{"formula": "GeSe2", "sg": "Fdd2", "case": "(010) surface, 22.1 Å film", "experimental value": "bulk GeSe2 (P21/c): band gap = 2.5 eV (crystalline)", "xc": "DFT-r2SCAN", "calculated Eg (direct) [eV]": 1.377}
{"formula": "nickel phosphorus trisulfide", "sg": "C2/m", "case": "2D sheet, number of layers: 1", "experimental value": "NiPS3 (C2/m): ionisation energy = 6.2 eV (UV photoelectron spectroscopy)", "xc": "DFT-r2SCAN", "remark": "not the ground state", "ionization potential [eV]": 5.64}
{"formula": "Zr5CN4", "sg": "C2/m", "xc": "WC", "DOS within ~0.2 eV of EF [states/eV per atom]": 0.298}
{"formula": "In2AlGa2As4Sb", "sg": "Cm", "xc": "PET-OMAD-S (machine-learned potential)", "isotropic shear modulus μ (Hill approximation) [GPa]": 28.68, "Hill-averaged Young's modulus [GPa]": 73.54, "highest Γ-point phonon frequency of the simulation cell [cm-1]": 338.0, "mixing enthalpy with respect to Cm In2Ga3As4Sb and Cm In2Al3As4Sb [meV per atom]": -0.098, "VRH Poisson's ratio": 0.282, "calculated Vickers hardness (empirical relation) [GPa]": 4.331}